Zr2S (space group P63/mmc, No. 194); PET-OMAD-S (machine-learned potential) (remark: without LO-TO splitting); highest zone-center phonon: 323 cm-1
CsLuO2 (space group P63/mmc); DFT-r2SCAN (remark: without LO-TO splitting); highest zone-center phonon: 485 cm-1
rock-salt titanium(IV) carbide; DFT-r2SCAN (remark: without LO-TO splitting); highest zone-center phonon: 509 cm-1
Sr2HfAlO6 (space group Fm-3m, No. 225); MACE-MPA-0 (machine-learned potential) (remark: without LO-TO splitting); highest zone-center phonon: 737 cm-1
Co2RhNi3Cd6 (space group Immm, No. 71), in the unit cell of Co2RhNi3Zn6; DFT-PBEsol (remark: without LO-TO splitting); highest zone-center phonon: 354 cm-1
CuBiTiS4 (space group Imma), on the lattice of CuBiHfS4; PET-OMat-S (machine-learned potential) (remark: without LO-TO splitting); highest zone-center phonon: 300 cm-1
cubic cesium cadmium trichloride (space group Pm-3m, No. 221); CHGNet 0.3.0 (machine-learned potential) (remark: without LO-TO splitting); highest zone-center phonon: 198 cm-1
CuPt-ordered In0.5Al0.5P, biaxial ε∥ = -1%, (0001) plane; DFT-r2SCAN (remark: without LO-TO splitting); highest zone-center phonon: 426 cm-1
ordered In0.75Ga0.25Se0.5S0.5 (space group Cm, No. 8); r2SCAN+D3(BJ) (remark: without LO-TO splitting); highest zone-center phonon: 295 cm-1
CsH2N (space group Cm, No. 8), biaxial ε∥ = +1%, (100) plane; DFT-r2SCAN (remark: without LO-TO splitting); highest zone-center phonon: 3436 cm-1
rock-salt baria (space group Fm-3m, No. 225), [001] axis strained uniaxially by +0.8%; DFT-r2SCAN (remark: without LO-TO splitting); highest zone-center phonon: 111 cm-1 [experimental value: unstrained BaO (Fm-3m): highest zone-centre phonon = 146 cm⁻¹ (infrared TO mode)]
NbMo3 (space group Fm-3m, No. 225); DFT-PBEsol (remark: without LO-TO splitting); highest zone-center phonon: 250 cm-1
TiVInC (space group P-6m2); PET-OMAD-S (machine-learned potential) (remark: without LO-TO splitting); highest zone-center phonon: 682 cm-1
LaCu4In (space group F-43m, No. 216), biaxial ε∥ = +2%, (001) plane; DFT-PBEsol (remark: without LO-TO splitting); highest zone-center phonon: 220 cm-1
Zn3S2Te (space group P3m1); DFT-PBEsol (remark: without LO-TO splitting); highest zone-center phonon: 328 cm-1
RbAgSnCl6 (space group P312, No. 149); DFT (LDA) (remark: without LO-TO splitting); highest zone-center phonon: 289 cm-1
TaW2S4 (space group C2/m); DFT-PBEsol (remark: without LO-TO splitting); highest zone-center phonon: 404 cm-1
In4GaP2Sb3 (space group R3m); PET-OMAD-S (machine-learned potential) (remark: without LO-TO splitting); highest zone-center phonon: 332 cm-1
Ga2Al3N5 (space group R3m); DFT-PBEsol (remark: without LO-TO splitting); highest zone-center phonon: 825 cm-1
AgInRuH6 (space group P312); DFT-PBEsol (remark: without LO-TO splitting); highest zone-center phonon: 1822 cm-1
MoPt4 (space group I4/m, No. 87), biaxial ε∥ = -1%, (001) plane; PET-OMat-S (machine-learned potential) (remark: without LO-TO splitting); highest zone-center phonon: 171 cm-1
TiPt4Al3 (space group I4/mmm, No. 139), in the unit cell of TiRu4Al3; DFT-PBEsol (remark: without LO-TO splitting); highest zone-center phonon: 385 cm-1
Cu2GaGe3 (space group P-4m2, No. 115); DFT-PBEsol (remark: without LO-TO splitting); highest zone-center phonon: 214 cm-1
Hg5ZnS5Te (space group Cm, No. 8); PET-OMat-S (machine-learned potential) (remark: without LO-TO splitting); highest zone-center phonon: 357 cm-1